First-principles data

Ba₂SrTi₃O₉ (Cm) by SevenNet-l3i5 (machine-learned potential) -> atomic volume 13 A^3/atom
Bi5SbSe4Te5 (Cm), -2.4% biaxial strain in the (001) plane by PBE+D3(BJ) -> atomic volume 30 A^3/atom
Nb4AlTe8 (F-43m), -3% biaxial strain in the (111) plane by optB88-vdW -> atomic volume 27 A^3/atom
CaIn₂ (Fd-3m) by LDA -> atomic volume 25 A^3/atom
CaBi₃ (Pm-3m) by PBEsol -> atomic volume 30 A^3/atom
TiMoS₂Te₂ (P-6m2), (0001) in-plane biaxial strain of +0.5% by rev-vdW-DF2 -> atomic volume 22 A^3/atom
Hf2ZrNbO8 (Pmm2) by PBE -> atomic volume 11 A^3/atom
B2 VFe, (001) in-plane biaxial strain of -0.5% by PBEsol -> atomic volume 11 A^3/atom [experiment: unstrained VFe (Pm-3m): volume 12.32 Å³/atom (diffraction)]
Al3Pt (Pm-3m) by rSCAN -> atomic volume 15 A^3/atom
simple cubic Bi by PBEsol -> atomic volume 33 A^3/atom [experiment: Bi (R-3m): volume 35.39 Å³/atom (diffraction)]
K₄ZnAsP (R3m) by r²SCAN -> atomic volume 35 A^3/atom
MgMnTe₂ (P3m1) by PET-OMat-S+D3(BJ) (machine-learned potential) (remark: not the ground state) -> atomic volume 32 A^3/atom